DFT results

CsRbLiSb (P21/m) was studied in hybrid DFT (HSE06), where its average electron effective mass equals 0.20 m0.
Nb2CrB6 (P6/mmm) (on the lattice of V2CrB6) was studied in DFT-PBEsol, where its calculated band-gap energy equals 0.00 eV.
HfAgF6 (R-3) was studied in SevenNet-0 (machine-learned potential), where its volume per atom equals 17.3 A^3/atom.
In4PN2Sb (I-4) was studied in DFT-PBEsol, where its volume per atom equals 21.5 A^3/atom.
Ca2Co3As4 (P4mm) was studied in mBEEF, where its formation enthalpy equals -0.66 eV per atom.
Within r2SCAN+D3(BJ)-ATM, Ca6In2O (Fm-3m) (+2% biaxial strain in the (110) plane) is found to have a DOS within ~0.2 eV of EF of 0.988 states/eV per atom, a strain energy of 5.342 meV/atom and a half-trace of the in-plane stress tensor (compression negative) of 1.585 GPa.
Within r2SCAN-L, Nb3Cr (Immm) is found to have a formation enthalpy of 0.09 eV per atom.
Within SCAN+rVV10, Nb2MoNi (P4/mmm) (remark: doubtful) is found to have an average Fermi velocity of 3.379 10⁵ m/s.
Hf2VGe2 (P4/mbm) was studied in hybrid DFT (HSE06), where its DOS within ~0.2 eV of EF equals 0.350 states/eV per atom, its elastic stiffness c11 equals -1404 GPa, its elastic stiffness c12 equals 1786 GPa, its elastic stiffness c13 equals 102.9 GPa, its elastic stiffness c33 equals 255.5 GPa and its elastic stiffness c44 equals 124.9 GPa.
Within PET-MAD-S 1.6 (machine-learned potential), Y3Sc3P2As3Sb (Cm) is found to have a formation enthalpy of -1.62 eV per atom.
Nb3VMoC5 (Cm) was studied in DFT-PBEsol, where its DOS within ~0.2 eV of EF equals 0.463 states/eV per atom.
MnFeV3O10 (C2/m) was studied in PBE+U, where its cell parameter a equals 20.51 Å, its unit cell dimension b equals 3.614 Å, its c-axis lattice parameter equals 10.05 Å and its lattice parameter β (conventional cell) equals 97.90 degrees.
CoNi2Sn4 (R-3m) was studied in DFT-PBEsol, where its DOS within ~0.2 eV of EF equals 0.490 states/eV per atom.
Within PET-OMat-S (machine-learned potential), RuCuCo (P3m1) is found to have a Hill shear modulus of 89.39 GPa, a polycrystalline Young's modulus (Hill) of 231.1 GPa, an elastic stiffness c11 of 339.4 GPa, an elastic stiffness c12 of 138.0 GPa, an elastic stiffness c13 of 102.2 GPa and an elastic stiffness c33 of 312.9 GPa.
Within DFT (LDA), FeRu2Rh (I-4m2) (remark: not the ground state) is found to have a DOS within ~0.2 eV of EF of 1.259 states/eV per atom, an average Fermi velocity of 4.474 10⁵ m/s and a largest atomic spin magnetic moment of 0.000 μ_B.
Within DFT-PBEsol, Hf6ScGaN (P3m1) is found to have a formation enthalpy of -0.48 eV per atom.
As4Te3 (R-3m) (on the lattice of As4Se3) was studied in TASK, where its calculated band-gap energy equals 0.00 eV.
ordered Hf0.25Zr0.25Ti0.5PdCuIn (I-42m) was studied in DFT (r2SCAN), where its ρ equals 9.534 g/cm³, its average nearest-neighbor distance equals 2.744 Å, its cell parameter a equals 6.398 Å, its c-axis lattice parameter equals 12.80 Å and its In-site bond distance averaged over the first neighbor shell equals 2.889 Å.
ScZn3AlO6 (R3m) was studied in DFT-PBEsol, where its formation enthalpy equals -2.32 eV per atom.
MgAg2SiTeSe3 (Cm) was studied in rSCAN, where its calculated band-gap energy equals 1.02 eV.
tetragonal double perovskite Cs2AgAuCl6 (+0.8% uniaxial strain along [001]) was studied in DFT-PBEsol, where its cell parameter a equals 7.188 Å, its c-axis lattice parameter equals 11.07 Å, its ρ equals 4.547 g/cm³, its average nearest-neighbor distance equals 2.598 Å, its shortest Cl–neighbor distance in the first coordination shell equals 2.330 Å and its longest Cl bond length in the first coordination shell equals 2.365 Å. Measurements on unstrained Cs2AgAuCl6 (K7_6, I4/mmm) find a = 7.39, c = 11.03 Å.
ordered Ag4Al1.5Ga1.5 (Pm) (Pm order with 29% unlike pairs) was studied in hybrid DFT (HSE06), where its DOS within ~0.4 eV of EF equals 0.237 states/eV per atom.
Cu2ZnSnS4 (CZTS) (Ama2) was studied in hybrid DFT (HSE06) (remark: doubtful: it includes the strain energy of another functional's geometry), where its formation enthalpy equals -0.46 eV per atom. Experiment gives Cu2ZnSnS4 (I-4) a formation enthalpy of -468 kJ/mol (at 298 K, by reaction calorimetry from simple sulphides).
CrNi5C2N2 (Cm) was studied in DFT (r2SCAN), where its DOS within ~0.2 eV of EF equals 0.545 states/eV per atom.
MoOF4 (molybdenum oxytetrafluoride) (C2/c) was studied in r2SCAN+rVV10, where its B0 equals 17 GPa.
Within hybrid DFT (HSE06), BeMnS2 (I-42d) (at 3 GPa) is found to have a strong optical absorption onset E_onset at 10 μm⁻¹ of 4.218 eV, a R(589 nm) of 16.61 %, an index of refraction at 589 nm of 2.376, an extinction coefficient k at 589 nm of 0.000, an index of refraction at 193 nm of 2.812 and an extinction coefficient k at 193 nm of 0.687.
VPd6Au2 (C2/m) (+1.5% shear strain between [001] and [010]) was studied in DFT (r2SCAN), where its magnetization M equals 0.21 Bohr magnetons per atom.
MgBePbGeAs4 (C2) (on the lattice of MgBeSnPbAs4) was studied in hybrid DFT (HSE06), where its average nearest-neighbor distance equals 2.428 Å and its average distance from the Ge site to its 4 nearest neighbors equals 2.508 Å.
Within N12, ZrSc5Ru8In2 (P2/m) is found to have a DOS within ~0.4 eV of EF of 0.832 states/eV per atom.
Within DFT (r2SCAN), LaSc3Co4Ge2Si2 (I4mm) (-3% biaxial strain in the (001) plane) is found to have a cell parameter a of 5.286 Å, a c-axis lattice parameter of 14.24 Å, a ρ of 5.935 g/cm³, an average nearest-neighbor distance of 2.450 Å, a shortest Si–neighbor distance in the first coordination shell of 2.265 Å and a longest Si bond length in the first coordination shell of 2.273 Å.
MgSn3S4 (R-3m) was studied in hybrid DFT (HSE06), where its calculated band-gap energy equals 0.00 eV.
ScPb2TaO6 (P4/mmm) (at 4 GPa) was studied in DFT (r2SCAN) (remark: doubtful), where its average electron effective mass equals 0.47 m0.